Computed values

Measurements on ThSi2 (P6/mmm) find a volume of 20.38 Å³/atom (diffraction). ThSi2 (I4/mmm, no. 139) was studied in PET-OMat-S (machine-learned potential), where its volume equals 20.3 Å³/atom.
GeSn3 (P2/m) was studied in PET-OMAD-S (machine-learned potential), where its shear modulus (Hill average) equals 19.01 GPa, its Young's modulus (Hill average) equals 49.79 GPa, its Poisson's ratio (Hill average) equals 0.310, its Vickers hardness (empirical estimate) equals 2.870 GPa, its longitudinal speed of sound in a polycrystal equals 3.502 km/s and its transverse speed of sound in a polycrystal equals 1.839 km/s.
Nd2BiO2 (I4/mmm, no. 139) was studied in GGA-PBEsol, where its volume equals 21.0 Å³/atom.
TiTaGeSi3 (C2, no. 5) was studied in SevenNet-l3i5 (machine-learned potential), where its shear modulus (Hill average) equals 76.50 GPa and its Young's modulus (Hill average) equals 195.3 GPa.
Within GGA-PBEsol, Zr2CN (P4/mmm, no. 123) (uniaxial strain ε = +0.75% along [100]) is found to have a lattice constant c of 4.604 Å, a density of 7.032 g/cm³, a mean distance to the nearest neighbour of 2.302 Å, a shortest distance from Zr to its first shell of neighbours of 2.302 Å, a longest distance from Zr to its first shell of neighbours of 2.312 Å and a mean transverse strain of -0.167 %.
Within MACE-MPA-0 (machine-learned potential), Sn2GeSiO8 (Cmm2, no. 35) (remark: without LO-TO splitting) is found to have a highest zone-center phonon frequency of 800 cm-1.
Within GGA-PBE, ScGaO3 (C2/m, no. 12) is found to have a formation energy of -2.71 eV/atom.
MgSnN2 (P-4m2) was studied in PET-OMat-S (machine-learned potential), where its bulk modulus equals 121 GPa.
Within GGA-PBEsol, AlSbO2Se2 (Cmmm, no. 65) is found to have a formation energy of -1.00 eV/atom.
Al4P2AsSb (Pmm2, no. 25) (uniaxial strain ε = +1% along [010]) was studied in GGA-PBEsol, where its energy relative to the unstrained cell equals 0.720 meV/atom and its uniaxial stress, positive in tension equals 1.028 GPa.
SnGeO4 (Cmmm, no. 65) was studied in HSE, where its calculated band gap equals 2.83 eV.
ScGaAs2 (P3m1) (at 4 GPa) was studied in vdW-DF-C09, where its volume equals 24.2 Å³/atom.
Within PET-MAD-S 1.6 (machine-learned potential), CsKAgInCl6 (P4/nmm, no. 129) is found to have a formation energy of -1.65 eV/atom.
rutile HfO2 was studied in CHGNet 0.3.0 (machine-learned potential), where its lowest optical phonon at the zone centre (negative if imaginary) equals 81.28 cm⁻¹.
MoP (I4_1md, no. 109) (in the unit cell of TaP) was studied in GGA-PBE, where its density of states within about 0.2 eV of the Fermi level equals 0.686 states/eV per atom and its mean Fermi velocity equals 3.615 10⁵ m/s.
InGaN2 (P3m1, no. 156) was studied in PBE+D2 (remark: doubtful: it includes the strain energy of another functional's geometry), where its formation energy equals -0.23 eV/atom.
Li5TiP3 (C2/c, no. 15) was studied in GGA-PBE, where its lattice constant a equals 13.05 Å, its lattice constant b equals 5.875 Å, its lattice constant c equals 8.226 Å, its density equals 1.947 g/cm³, its mean distance to the nearest neighbour equals 2.446 Å and its β of the conventional cell equals 108.4 °.
Within DFT-LDA, Mg2Cd3Zn3O8 (P3m1, no. 156) is found to have a mean electron effective mass of 0.14 m_e.
Ru2NiAl3 (Pmmm, no. 47) (uniaxial strain ε = +2.25% along [100]) was studied in GGA-PBE, where its longest distance from Ru to its first shell of neighbours equals 3.101 Å and its mean transverse strain equals -0.618 %.
CdZnTe2 (R3m) (-4.5% biaxial strain in the (0001) plane) was studied in GGA-PBEsol, where its mean in-plane stress, positive in tension equals -4.189 GPa.
Within PBE+D3(BJ), BiSbSeTe2 (R3m, no. 160) (uniaxial strain ε = -1.2% along [0001]) is found to have a volume of 30.4 Å³/atom.
Sr2ZrRuO6 (I4/m, no. 87) (at 3 gigapascals) was studied in GGA-PBEsol, where its net magnetic moment equals 0.20 μB/atom.
TaMoCo6 (P-6m2, no. 187) (-2.25% (0001) biaxial strain) was studied in PET-OMat-S (machine-learned potential), where its energy relative to the unstrained cell equals 19.59 meV/atom and its mean in-plane stress, positive in tension equals -12.48 GPa.
Within optB88-vdW, an isolated sheet of HfTiS4 (in the unit cell of HfTiSe4) is found to have a calculated smallest direct gap of 0.754 eV.